DFT results

formula	symmetry	system	functional	V/N [Å3/atom]	lab value
NiAs-type CrTe	-	-	DFT-HSE06	23.7	volume 21.31 Å³/atom (diffraction)
Ni$_{3}$Si	#221	+2% [110] uniaxial strain	r2SCAN-L	10.7	-
MgHfIrIn	F-43m	-	SevenNet-0 (machine-learned potential)	18.8	-
CuAgSe4O10	P-1	-	vdW-DF2	16.3	-
Zr$_{3}$BC$_{3}$	#123	-	HISS	12.2	-
Si$_{2}$GeC	#8	-	DFT-HSE06	14.9	-
Cu2HgSiSTeSe2	Cm	-	DFT-PBEsol	22.4	-
MoVAl6	P4/mmm	-	r2SCAN-L	14.6	-
Al$_{3}$P$_{2}$N	#115	-	DFT-PBEsol	16.4	-
Li$_{2}$TlAsBr$_{6}$	#148	-	r2SCAN+rVV10+SOC	29.8	-
AlBP2	R3m	-	DFT-PBEsol	15.8	-
Tl$_{3}$Ga$_{3}$SeS$_{2}$Te$_{3}$	#1	at 2 gigapascals	PET-OMAD-S+D3(BJ) (machine-learned potential)	23.0	-